DFT results

GGA-PBEsol predicts that trigonal Zr₃MoIn₂C₂ (zirconium molybdenum indium carbide) (P3m1) has a volume of 16.9 Å³/atom.
GGA-PBEsol predicts that monoclinic ordered Cs₀.₂₅Rb₀.₂₅K₀.₅CdAs (C2/m) (ε_[001] = -1.2%, uniaxial) has a volume of 30.9 Å³/atom.
MS0 predicts that spinel N₄Si₃ has a volume of 8.3 Å³/atom. When N4Si3 (P63/m) is measured, the volume is 10.39 Å³/atom (150 K, diffraction).
r²SCAN predicts that trigonal BInNP (P3m1) (external pressure of 5 GPa) has a volume of 13.4 Å³/atom.